When ReO3 (Pm-3m) is measured, the volume is 13.02 Å³/atom (diffraction). According to DFT-PBE, ReO₃ (rhenium trioxide) (Cmcm, #63) has a volume of 14.6 Å³/atom.

At the DFT-r2SCAN level, Ca₂MgAg (Fm3̄m, #225) shows a density of 3.16 g/cm³, an energy above competing phases of 95 meV/atom, a cohesive energy of 2.31 eV/atom and a states at Fermi level of 0.85 per eV per atom.

According to DFT-PBEsol, SrLu₂O₄ (strontium lutetium oxide) (Pnma, #62) has a magnetic moment of 0.00 μB/atom.

At the r²SCAN+U+rVV10 level, MnWI₅ (Cmme, #67) shows a density of 5.18 g/cm³ and an energy above competing phases of 55 meV/atom.

At the r²SCAN+U level, K₃VF₅ (P6₃/mcm, #193) shows a density of 3.10 g/cm³ and an energy above competing phases of 90 meV/atom.

According to DFT-r2SCAN, GdAuZn₂ (Fm3̄m, #225) has a formation energy of -0.45 eV/atom.

At the DFT-r2SCAN level, BaMnNiAs₂ (P4/nmm, #129) shows a formation energy of -0.86 eV/atom.

At the DFT-r2SCAN level, TiFeGe (Pnma, #62) shows a volume of 14.3 Å³/atom.